crystal  symmetry  system  theory  result  measured
Ga4Au3Ba(110) surface  P4/mmm  -  r²SCAN  electron work function 3.70 eV  -
Cu4Os2Ba2P5  I4/mmm  -  r²SCAN  enthalpy of formation -0.59 eV atom⁻¹  -
IrBaSi3  I4mm  -  r²SCAN  mass density 7.09 g/cm3; formation energy ΔE_cp relative to the most competing phases 66 meV atom⁻¹; cohesive energy of the solid 5.19 eV atom⁻¹; DOS at E_F 0.34 per eV per atom  -
Pb4PtIr3O14  C2/m  (10-1) surface  r²SCAN  surface energy γ 1.18 J/m²  -
Mn4V2Sc3N3  I4/mmm  -  r²SCAN  V/N 13.0 Å³ per atom  -
WTaCN  P-6  -  r²SCAN  modulus of rigidity 188 GPa; E 475 GPa  -
AlRbAs2S5  P1  -  r²SCAN  enthalpy of formation -0.77 eV atom⁻¹  -
MgAs2O4  P42/mbc  -  HSE  computed E_g^dir 4.16 eV  -
InSiO6As(100) surface  C2  -  r²SCAN  surface energy γ 0.96 J/m²  -
Sn3HfS8  P63mc  -  HSE06+D3  computed electronic band gap 1.36 eV  -
Ni5Zr  P6/mmm  -  r²SCAN  modulus of rigidity 92 GPa; E 240 GPa  Ni5Zr (F-43m): Young's modulus 250.2 GPa (polycrystal, film, nanoindentation)
SnAcGe(151) surface  Cmcm  -  LDA  surface energy γ 0.73 J/m²  -
Sc5Te4Se4  C2/m  -  r²SCAN+rVV10  mass density 4.94 g/cm3; cohesive energy of the solid 4.79 eV atom⁻¹; DOS at E_F 0.108 per eV per atom  -
Ir2CaSi2  P4/nmm  -  r²SCAN  modulus of rigidity 56 GPa; E 150 GPa  -
Gd2ZrO5  Cmcm  -  r²SCAN  net spin moment 0.00 Bohr magnetons per atom  -
Cd4Te2SeS  Pm  -  r²SCAN+rVV10  modulus of rigidity 14 GPa; E 37 GPa  -